With vdW-DF3-opt2, we obtain for 1T-titanium(IV) selenide (+3.6% uniaxial strain along [11-20], other dimensions held) an electronic DOS in a window of about ±0.2 eV centered on the Fermi energy of 0.308 states/eV per atom, a Fermi velocity averaged over the Fermi surface of 3.141 10⁵ m/s, an elastic strain energy of 9.681 meV atom⁻¹ and a uniaxial tensile stress (negative in compression) of 3.906 GPa.
When Ta2SrK2O7 (I4/mmm) at ambient pressure is measured, the volume is 14.42 Å³/atom (diffraction). With r²SCAN, we obtain for Ta2SrK2O7 [I4/mmm] (at 6 GPa) a volume per atom of 13.7 Å^3/atom.
Calculations on Cu2NaPSe2S2 [Fmm2] with LDA (remark: doubtful) yield a hole effective mass (harmonic mean over directions) of 0.583 m0.
With PET-OMat-S+D3(BJ) (machine-learned potential), we obtain for ZrSiC2 [P3m1] a lowest zone-center optical phonon frequency (negative if imaginary) of 146.4 cm-1.
As measured, BCl (P42/nmc) at ambient pressure has a volume of 22.29 Å³/atom (diffraction). With rVV10, we obtain for BCl [P4_2/nmc] (at 1 GPa) a volume per atom of 19.5 Å^3/atom.
Calculations on CaMg3Se4 [Pm-3m] with PBEsol yield a total (electronic + ionic) dielectric constant of 20.2.
With WC, we obtain for Ga3CuP2Te2 [P-4m2] a C33 of 101.5 GPa, a C44 of 34.15 GPa, a Hill-averaged Poisson ratio of 0.302, a longitudinal acoustic velocity (polycrystalline average) of 4.592 km s⁻¹, a transverse sound velocity vt of the polycrystalline aggregate of 2.444 km s⁻¹ and an elastic Debye temperature θD of 282.5 K.
With r²SCAN, we obtain for Lu2SiS [R-3m] an enthalpy of formation of -1.49 eV atom⁻¹.